First-principles data

At the r2SCAN level, ordered CdS₀.₇₅Te₀.₂₅ (P3m1) (remark: without LO-TO splitting) shows a maximum zone-center phonon frequency (no LO-TO splitting) of 290 1/cm. At the r2SCAN+SOC level, ordered Ba₀.₅Ca₀.₅MoN (P4̄m2) shows a formation energy of -0.32 eV/atom. At the LC-ωPBE level, ZnMoO₄ (zinc molybdenum oxide) (P2/c) (+1.5% uniaxial strain along [001]) shows a V/N of 10.9 A^3/atom. In the lab, unstrained ZnMoO4 (P-1) shows a volume of 14.27 Å³/atom (diffraction). At the HISS level, the Mo-Pt compound MoPt₃ (I4/mmm) shows an average DOS within approximately ±0.2 eV of the Fermi level of 0.464 states/eV per atom and an average electron speed at the Fermi level of 6.620 10⁵ m/s. At the PBEsol level, ordered Mg₀.₄Hg₀.₂Zn₀.₄Se (I4̄m2) shows a lowest optical phonon frequency at Γ (imaginary shown as negative) of 28.02 1/cm. At the r2SCAN level, the Ru-Pt compound RuPt₄ (I4/m) shows a lowest optical phonon frequency at Γ (imaginary shown as negative) of 109.6 1/cm. According to PBEsol, Na3AgLi2Sb2 (P3m1) has a V/N of 23.3 A^3/atom. At the PBEsol level, the Ba-Hg-Sn compound BaHgSn (P6̄m2) shows an elastic Debye temperature θ_D of 171.0 K. At the LDA level, ordered In₀.₈Al₀.₂P₀.₈Sb₀.₂ (Imm2) shows a V/N of 25.4 A^3/atom. According to r2SCAN+D4, SrSeO4 (I41/a) (remark: without LO-TO splitting) has a maximum zone-center phonon frequency (no LO-TO splitting) of 877 1/cm. According to MACE-MPA-0 (machine-learned potential), Ag₂Pd₂SnSb (silver palladium tin antimonide) (P4mm) (remark: without LO-TO splitting) has a maximum zone-center phonon frequency (no LO-TO splitting) of 147 1/cm. At the LDA level, the Mg-Hf-Ga compound MgHfGa₂ (P4/mmm) shows a stiffness matrix element C13 of 70.15 GPa, a stiffness matrix element C33 of 197.7 GPa, a stiffness matrix element C44 of 67.87 GPa, a Hill-averaged Poisson ratio of 0.239, an isotropic aggregate V_P of 4.739 km s⁻¹ and a v_t (polycrystal) of 2.776 km s⁻¹. At the PBEsol level, Na₂LiAlI₄ (sodium lithium aluminum iodide) (I4/mmm) shows a bulk modulus K of 19 GPa. According to r2SCAN, CrVO4-type InVO₄ (-0.75% biaxial strain in the (100) plane) has a unit-cell parameter a of 5.774 Å, a length of lattice vector b of 8.459 Å, a c of 6.595 Å, a theoretical density of 4.737 g/cc, a nearest-neighbor distance averaged over all atoms of 1.776 Å and a shortest O–neighbor distance in the first coordination shell of 1.658 Å. Experimentally, InVO4 (Cmcm) has a = 5.733, b = 8.501, c = 6.559 Å (powder XRD, on the paper's own axes). Experimentally, unstrained InVO4 (phase not stated) has a density of 4.61 g/cm³ (crystalline phase). According to OFR2, SrSnSeTe (Pmm2) has a computed smallest valence-to-conduction band gap at the same k-point of 0.660 eV. At the DD-r2SCANH level, BeCd₂S₃ (beryllium cadmium sulfide) (Cmc2₁) shows a computed band gap of 3.68 eV. According to PET-OMAD-S (machine-learned potential), TlInS (Cmcm) (-2.4% biaxial strain in the (001) plane) (remark: without LO-TO splitting) has a maximum zone-center phonon frequency (no LO-TO splitting) of 222 1/cm. At the PBEsol level, the Sc-Ni-Zn compound Sc₃NiZn₂ (P4/mmm) shows a lowest optical phonon frequency at Γ (imaginary shown as negative) of 99.01 1/cm. At the r2SCAN+D3(BJ) level, Sn3PtS4Se4 (P3m1) (remark: without LO-TO splitting) shows a maximum zone-center phonon frequency (no LO-TO splitting) of 317 1/cm. At the LDA level, Ca2MnO3 (Immm) shows a V/N of 12.0 A^3/atom. At the SCAN+rVV10 level, Te3SeO8 (Pm) (remark: doubtful) shows a m_e* of 0.89 m₀. At the r2SCAN-L level, ordered CoSn₀.₂₅Si₁.₇₅ (P4̄3m) shows a V/N of 13.5 A^3/atom. At the PBEsol level, the Zr-Nb-Sn compound ZrNbSn (I4/mmm) (+2% biaxial strain in the (110) plane) shows an average DOS within approximately ±0.2 eV of the Fermi level of 0.588 states/eV per atom, an E(ε) − E(0) of 16.38 meV/atom and an average in-plane stress (σ_xx + σ_yy)/2 (tensile > 0) of 6.030 GPa. At the r2SCAN level, VWAuPt (Pmmm) shows a formation energy of -0.01 eV/atom.